Simulation summary

* C6H16O14 [P-1], at a pressure of 2 GPa: r2SCAN+D3(BJ) V/N 6.8 Å^3/atom [experimental value: C6H16O14 (P-1) at ambient pressure: volume 7.50 Å³/atom (295 K, diffraction)]
* orthorhombic SiSe2 [Ibam], -3% biaxial strain in the (001) plane: MACE-MPA-0+D3(BJ) (machine-learned potential) V/N 27.0 Å^3/atom [experimental value: unstrained SiSe2 (Ibam): volume 28.28 Å³/atom (diffraction)]
* TiIr2Al5 [I4/mmm]: r2SCAN meta-GGA V/N 14.9 Å^3/atom
* ZrRh4Ga3 [R-3m], -1% biaxial strain in the (0001) plane: r2SCAN meta-GGA V/N 14.4 Å^3/atom
* CsRb2ReO4 [P-42c]: DFT (PBEsol) V/N 21.6 Å^3/atom
* PdAl2 [Fm-3m]: MEAM (force field) V/N 15.7 Å^3/atom
* Ag8Ga [I4/mmm]: HSE06 hybrid DFT V/N 17.5 Å^3/atom
* BaCuZn3 [Pm-3m]: DFT (PBEsol) V/N 21.3 Å^3/atom
* Rb2ZrBr6 [Fm-3m]: HSE06 hybrid DFT V/N 36.1 Å^3/atom
* Ag2CdSiSe2Te2 [Fmm2], biaxially strained by +2% in the (001) plane: HSE06 hybrid DFT V/N 29.1 Å^3/atom
* Cu3TaS3Te [R3m], [1-100] axis strained uniaxially by -2%: MACE-MPA-0 (machine-learned potential) V/N 22.6 Å^3/atom
* HgBr [I4/mmm]: MACE-MPA-0+D3(BJ) (machine-learned potential) V/N 31.6 Å^3/atom [experimental value: volume 30.00 Å³/atom (diffraction)]
* α-Zn2V2O7 [C2/c]: DFT (PBEsol) V/N 13.2 Å^3/atom [experimental value: Zn2V2O7 (C2/m): volume 12.71 Å³/atom (diffraction)]
* La4AsTe3 [Cmmm]: DFT (PBEsol) V/N 31.6 Å^3/atom
* Rh2Ni3 [I4/mmm]: PET-OMat-S (machine-learned potential) V/N 12.2 Å^3/atom
* Ti5Co6Cu [Immm]: MACE-MPA-0 (machine-learned potential) V/N 12.8 Å^3/atom
* GaAlO3 [Pnma]: MACE-MPA-0 (machine-learned potential) V/N 9.1 Å^3/atom
* Cu3Sn [P63/mmc]: DFT (PBEsol) V/N 13.9 Å^3/atom [experimental value: Cu3Sn (Cmcm): volume 14.29 Å³/atom (293 K, diffraction)]
* CdCN2 [R-3m]: vdW-DF-cx V/N 13.2 Å^3/atom [experimental value: volume 13.10 Å³/atom (diffraction)]
* SnPb5Se5Te [P3m1]: r2SCAN meta-GGA V/N 30.0 Å^3/atom
* Lu2S3 [Pnma], +2% uniaxial strain along [001]: DFT (PBEsol) V/N 19.7 Å^3/atom
* TiCo6Ge6 [P6/mmm]: DFT (PBEsol) V/N 12.5 Å^3/atom
* SmCo2P2 [I4/mmm], +1.6% uniaxial strain along [001]: DFT (PBEsol) V/N 14.0 Å^3/atom
* SO3 [P6_322]: PET-MAD-S 1.6+D3(BJ) (machine-learned potential) V/N 7.3 Å^3/atom [experimental value: SO3 (Pna21): volume 14.49 Å³/atom (diffraction)]